DFT results

Pt2Co4AlGa5 in I4/mmm | HSE06 | density of states within about 0.4 eV of the Fermi level: 0.206 states/eV per atom
cobalt carbodiimide (CoCN2) in P63/mmc, (0001) in-plane biaxial strain of -3% | LDA | volume: 8.0 Å³/atom
K3Rb3TeS2Se3 in R3, uniaxial [1-100] strain of +0.75% | PBEsol | volume: 35.7 Å³/atom
Ti2CO in P-3m1, in the unit cell of Ti2CN | WC | density of states within about 0.4 eV of the Fermi level: 0.488 states/eV per atom
low-temperature orthorhombic sodium cyanide in Pmmn | PBEsol | calculated band gap: 4.95 eV
AlCuZr in P63/mmc | MACE-MPA-0 (machine-learned potential) | elastic constant C44: 67.32 GPa | Poisson's ratio (Hill average): 0.239 | longitudinal speed of sound in a polycrystal: 5.674 km/s | transverse speed of sound in a polycrystal: 3.322 km/s | elastic Debye temperature: 428.6 K
calcium titanium oxide (CaTiO3) in R3c | G0W0+BSE | binding energy of the lowest direct exciton: 0.637 eV | energy of the lowest bright exciton: 4.496 eV | refractive index at 589 nm with excitons: 2.277; vs measured: CaTiO3 (perovskite, Pnma): refractive index 2.34 (mean index)
InTl4Br3I2 in C2/m | r2SCAN+SOC | volume: 39.4 Å³/atom
AgPdLuMg in F-43m | PBEsol | Poisson's ratio (Hill average): 0.366 | longitudinal speed of sound in a polycrystal: 3.738 km/s | transverse speed of sound in a polycrystal: 1.717 km/s | elastic Debye temperature: 217.0 K
CdSbP in I212121 | PBEsol | density of states within about 0.2 eV of the Fermi level: 0.013 states/eV per atom
Ga2AsSb in Cm, -3% uniaxial strain along [100] | LDA | volume: 24.5 Å³/atom
SnIn in P4/mmm, external pressure of 4 GPa | optB88-vdW | volume: 26.8 Å³/atom
AgPt6Sb in Fm-3m | PBEsol | bulk modulus: 232 GPa
Al2Cu2RhPtTi2 in P-4m2 | r²SCAN | phonon-limited resistivity at 300 K: 68.8 μΩ cm
KCsO2 in C2/c | SCAN | hole mass (harmonic mean over directions): 3.505 m_e
chalcostibite copper antimony disulfide, uniaxial [100] strain of +1.2% | PBEsol (remark: without LO-TO splitting) | top optical phonon: 341 cm-1; vs measured: CuSbS2 (chalcostibite, Pnma): highest zone-centre phonon 335 cm⁻¹ (film, Raman)
ZnCuZr2 in P4/mmm | AM05 | density of states within about 0.2 eV of the Fermi level: 0.944 states/eV per atom | mean Fermi velocity: 2.551 10⁵ m/s
Cd2Rh3Sb in P-3m1 | r²SCAN | density: 11.07 g/cm³ | mean distance to the nearest neighbour: 2.727 Å | lattice constant a: 4.522 Å | lattice constant c: 5.552 Å | mean distance from the Cd site to its 14 nearest neighbours: 2.954 Å
rhombohedral BaTiO3 in R3m, -1.6% biaxial strain in the (11-20) plane | PBEsol (remark: without LO-TO splitting) | top optical phonon: 499 cm-1; vs measured: unstrained BaTiO3 (R3m): highest zone-centre phonon 522 cm⁻¹ (single crystal, Raman scattering)
L21 AlCo2Cr, (001) in-plane biaxial strain of +2% | PET-OMat-S (machine-learned potential) (remark: without LO-TO splitting) | top optical phonon: 349 cm-1
Ga3In2As4Sb in Cm | r²SCAN | hole mass (harmonic mean over directions): 0.056 m_e
LuYPAsO8 in I-4m2 | PBEsol | lowest optical phonon at the zone centre (negative if imaginary): 97.79 cm⁻¹ | mean electronic relative permittivity: 3.525 | long-wavelength refractive index (mean over directions): 1.877 | birefringence (extraordinary less ordinary index): 0.114
TaNb3SbN3 in Cm | r²SCAN | density: 8.936 g/cm³ | mean distance to the nearest neighbour: 2.248 Å | lattice constant a: 10.59 Å | lattice constant b: 2.940 Å | lattice constant c: 8.129 Å | β of the conventional cell: 113.7 °
AlGaLu3N5 in I4mm | PET-OMat-S (machine-learned potential) | energy of formation: -1.25 eV/atom